Calculated properties

SnC2Si9 [P3], +1% biaxial strain in the (0001) plane / PET-OMAD-S (machine-learned potential) / energy relative to the unstrained cell: 2.590 meV/atom / mean in-plane stress, positive in tension: 2.428 GPa
orthorhombic ZrTiNbN<sub>3</sub> [#44], +0.8% biaxial strain parallel to (001) / MACE-MPA-0 (machine-learned potential) / volume: 11.1 Å³ per atom
WZrS4 [P-6m2], on the lattice of WMoS4 / PBE+D3(BJ) (remark: doubtful) / density of states within about 0.2 eV of the Fermi level: 0.185 states/eV per atom
PbBr<sub>2</sub> (lead bromide), 2D slab / HSE06@PBE / calculated smallest direct gap: 4.032 eV
orthorhombic FeCoPdNi [#47] / r2SCAN meta-GGA / density of states within about 0.2 eV of the Fermi level: 0.446 states/eV per atom / mean Fermi velocity: 4.841 10⁵ m/s / spin polarisation near the Fermi level: -36.71 % / largest spin moment on one atom: 3.109 μB
orthorhombic MnFeNi<sub>6</sub> [#25] / GGA-PBEsol / net magnetic moment: 1.14 μB per atom
RuCoZr2Si8 [P2/m], at 2.5 GPa / WC / density of states within about 0.4 eV of the Fermi level: 0.347 states/eV per atom
fluorite thorium dioxide, -2% biaxial strain parallel to (001) / r2SCAN meta-GGA / density: 10.26 g/cm³ / mean distance to the nearest neighbour: 2.404 Å / shortest distance from Th to its first shell of neighbours: 2.404 Å / longest distance from Th to its first shell of neighbours: 2.404 Å / strain normal to the (001) plane: 1.290 % [observed: unstrained ThO2 (Fm-3m): density = 9.86 g/cm³ (theoretical density)]
NaCoV2O6 [C2/m] / r2SCAN meta-GGA / net magnetic moment: 0.20 μB per atom
trigonal Hf<sub>3</sub>TaFe<sub>8</sub> [#156] / GGA-PBE / volume: 13.9 Å³ per atom
magnesite (MgCO3) [R-3c], +1% biaxial strain in the (0001) plane / optB88-vdW / volume: 9.6 Å³ per atom [observed: unstrained MgCO3 (R-3c): volume = 9.31 Å³/atom (diffraction)]
orthorhombic Y<sub>2</sub>Fe<sub>5</sub>Ni<sub>5</sub> [#38] / MACE-MPA-0 (machine-learned potential) / shear modulus (Hill average): 62.43 GPa / Young's modulus (Hill average): 159.8 GPa
rhombohedral LiScF<sub>4</sub> (lithium scandium tetrafluoride) [#166], sheared by +3% between the [0001] and [1-100] axes / GGA-PBEsol (remark: doubtful) / mean electron effective mass: 7.80 electron masses
SnNbS2Se2 [P3m1] / optB88-vdW / density of states within about 0.2 eV of the Fermi level: 0.597 states/eV per atom
tetragonal Mg<sub>2</sub>AsH [#123] / GGA-PBE / formation energy: -0.41 eV per atom
monoclinic YSc<sub>2</sub>AlN<sub>4</sub> [#10], ε_[010] = -3%, uniaxial / PET-OMAD-S (machine-learned potential) / volume: 11.2 Å³ per atom
TiMoTe4, sheet, on the lattice of WMoTe4 / rev-vdW-DF2 / work function: 4.70 eV
Si3GeSn2 [Imm2], -1.5% uniaxial strain along [010] / GGA-PBE / volume: 25.6 Å³ per atom
orthorhombic Ag<sub>2</sub>Tl<sub>2</sub>AsCl [#31], ε_[001] = -2%, uniaxial / RPBE / density of states within about 0.4 eV of the Fermi level: 0.127 states/eV per atom
rhombohedral ordered In<sub>0.5</sub>Ga<sub>0.25</sub>Al<sub>0.25</sub>P [#160] / r2SCAN meta-GGA / lattice constant a: 4.017 Å / lattice constant c: 39.47 Å / density: 4.067 g/cm³ / mean distance to the nearest neighbour: 2.422 Å / shortest distance from Al to its first shell of neighbours: 2.367 Å / longest distance from Al to its first shell of neighbours: 2.426 Å
tetragonal InGa<sub>2</sub>B<sub>2</sub>N<sub>5</sub> [#119] / LAK / hole mass (harmonic mean over directions): 0.510 m_e
orthorhombic RbV<sub>3</sub>F<sub>10</sub> [#51] / PBE+U / net magnetic moment: 0.00 μB per atom
hexagonal Ta<sub>2</sub>NbN<sub>3</sub> [#174], -2.25% biaxial strain parallel to (10-10) / GGA-PBE / energy relative to the unstrained cell: 22.91 meV/atom / mean in-plane stress, positive in tension: -14.33 GPa
Cd3HgZnTe5 [Cm] / GGA-PBEsol (remark: without LO-TO splitting) / highest zone-center phonon frequency: 174 cm⁻¹